First-principles data

[DFT-PBEsol] Sn (Pm-3m, no. 221): volume = 27.9 Å³/atom [observed: Sn (I41/amd): volume 27.06 Å³/atom (298 K, diffraction)]
[MACE-MPA-0 (machine-learned potential)] bismuth indium oxide BiIn3O6 (R3, no. 146): bulk modulus = 132 GPa
[DFT-PBEsol] zirconium titanium silicide ZrTiSi2 (Pmmm, no. 47): density of states within about 0.2 eV of the Fermi level = 0.507 states/eV per atom, mean Fermi velocity = 4.717 10⁵ m/s, shear modulus (Hill average) = 51.30 GPa, Young's modulus (Hill average) = 136.3 GPa, Poisson's ratio (Hill average) = 0.329, longitudinal speed of sound in a polycrystal = 6.267 km/s
[DFT (LDA)] PbSiBi2 (R3m, no. 160): volume = 32.4 Å³/atom